{"formula": "ZnPCl", "sg": "P6₃/mmc", "xc": "r2SCANh", "volume [Å3/atom]": 21.3}
{"formula": "lithium monoboride", "sg": "Fd-3m", "xc": "r2SCAN", "net magnetic moment μ [μB per atom]": 0.00}
{"formula": "CsCo₂P₂", "sg": "I4/mmm", "xc": "r2SCAN, from the Fermi surface", "mean plasma frequency [eV]": 3.15}
{"formula": "CaLu₂O₄", "sg": "Pnma", "case": "gap: own, wavelength: 589, thickness: 500", "xc": "r2SCAN with independent particles and r2SCAN's gap", "spread in the absorption edge across light polarizations [eV]": 0.23, "α at λ = 589 nm [per μm]": 0.00, "photovoltaic efficiency limit for an absorber thickness of 500 nm [%]": 0.0, "high-frequency dielectric constant ε∞ in the independent-particle approximation": 4.14, "Abbe's number": 32.1}
{"formula": "Cu3Mo2O9", "sg": "Pnma", "xc": "r2SCAN+U", "largest atomic magnetic moment [μ_B]": 0.73, "volume magnetization μ0M [T]": 0.00, "energy of the lowest non-ferromagnetic order relative to the ferromagnetic state [meV per magnetic atom]": -10, "lab value": "ordered moment = 0.74 μB (for Cu, the largest of the copper sites' moments, at 1.6 K, by neutron diffraction, on a powder)"}
{"formula": "Mg₃P₂O₈", "sg": "P2₁/c", "case": "temperature: 300, mass of: Mg, mass: 65.4", "xc": "Boltzmann equation in PET-MAD, on a structure that the potential relaxed and DFT didn't, with Mg's mass set to 65.4", "average κL at 300 K (MLIP, BTE, one element's mass modified) [W/(m·K)]": 4.87, "lattice thermal conductivity along the most conductive direction at 300 K from the Boltzmann transport equation (machine-learned potential, atomic mass of one element changed) [W/(m·K)]": 6.22, "phonon thermal conductivity κph in the lowest-κ direction at 300 K, from the Boltzmann equation with an ML potential and a modified mass for one element [W/(m·K)]": 3.92, "ratio of κph along the most conductive direction to that along the least conductive at 300 K with one element assigned a different mass (Boltzmann transport, ML force field)": 1.58, "mean lattice thermal conductivity κl at 300 K from Boltzmann transport using an ML potential, with all elements monoisotopic and one assigned a different mass [W/(m·K)]": 4.95, "phonon ⟨Γ/ω⟩ at 300 K (MLIP, BTE, modified mass for one element) [%]": 1.50}
{"formula": "(001)-oriented CuBe₂BS₄ surface", "sg": "Pnma", "xc": "r2SCAN+rVV10", "ionization energy [eV]": 5.92}
{"formula": "(210)-oriented ordered In₀.₅Al₀.₅N surface", "sg": "Pna2₁", "xc": "r2SCAN+rVV10", "surface energy [J/m2]": 2.11}
{"formula": "Ti2NbC2N", "sg": "Immm", "case": "(130) surface", "xc": "r2SCAN", "WF [eV]": 3.40}
{"formula": "CaCrP2O7", "sg": "P-1", "xc": "r2SCAN+U", "largest atomic magnetic moment [μ_B]": 3.11, "volume magnetization μ0M [T]": 0.00, "energy of the lowest non-ferromagnetic order relative to the ferromagnetic state [meV per magnetic atom]": -9}
{"formula": "KCuThS₃", "sg": "Cmcm", "xc": "r2SCAN+rVV10", "bulk elastic modulus [GPa]": 38}
{"formula": "Cu₃Pd₂PtO₆", "sg": "Pmna", "case": "temperature: 300", "xc": "r2SCAN", "four-phonon scattering fraction for heat-carrying modes at 300 K from the Boltzmann transport equation with r2SCAN [%]": 9.5, "Λ at κ_cum/κL = 0.5 (r2SCAN phonon BTE, 300 K) [nm]": 203.9, "lattice thermal conductivity enhancement on isotopic purification at 300 K (r2SCAN) [%]": 4.5}
{"formula": "YSbSe3", "sg": "Pnma", "xc": "MPB, on r2SCAN with the gap of HSE06", "minimum pitch between two waveguides at 1310 nm [nm]": 866}
{"formula": "Ba4In2O7", "sg": "Cmcm", "xc": "r2SCAN+rVV10", "enthalpy of formation [eV atom⁻¹]": -2.44}
{"formula": "Li6MoO6", "sg": "R-3", "xc": "r2SCAN", "theoretical energy band gap [eV]": 3.05}
{"formula": "BaCu₂TiTe₄", "sg": "P3₁21", "case": "temperature: 600, bands: hse06, carriers: electrons, doping: 19", "xc": "r2SCAN's bands fitted to HSE06's (with spin-orbit coupling)", "bandgap of the input band structure (HSE06 with SOC) [eV]": 1.52}
{"formula": "Cd3TeO6", "sg": "R-3", "case": "(12-32) surface", "xc": "r2SCAN", "surface energy [J/m2]": 1.02}
{"formula": "In₄S₃", "sg": "Pnnm", "xc": "r2SCAN+rVV10", "volume [Å3/atom]": 25.3}
{"formula": "HfRhBi", "sg": "P6₃mc", "case": "spin-paired calculation", "xc": "r2SCAN+rVV10", "volume [Å3/atom]": 20.9}
{"formula": "Hf₄TiSn₃O₁₆", "sg": "Immm", "xc": "r2SCAN", "ρ [g cm⁻³]": 7.83, "energy above the lowest-energy combination of other phases [meV per atom]": 43, "cohesion energy [eV atom⁻¹]": 6.53}
{"formula": "TiNbTe₄", "sg": "P2/m", "xc": "r2SCAN+D4", "theoretical energy band gap [eV]": 0.00}
{"formula": "Zn₃Sn₄O₇", "sg": "Cmc2₁", "xc": "r2SCAN with independent particles and HSE06's gap, where absorption reaches 1 per μm", "E(α = 1 μm⁻¹) [eV]": 3.17}
{"formula": "LiAuTl", "sg": "P6₃/mmc", "xc": "r2SCAN", "enthalpy of formation [eV atom⁻¹]": -0.30}
{"formula": "Ga₃SeS₂", "sg": "C2/m", "case": "carriers: electrons, per-atom: 0.05", "xc": "r2SCAN", "SC transition temperature (r2SCAN, electron-doped, 0.05 e⁻/atom) [K]": 8.0, "anisotropic Tc at a doping of 0.05 electrons per atom (r2SCAN) [K]": 8.4, "r2SCAN electron-phonon coupling constant λ at a doping of 0.05 electrons per atom": 1.02, "Allen-Dynes logarithmic average frequency ωln for n-type doping of 0.05 carriers per atom, calculated with r2SCAN [meV]": 9.4}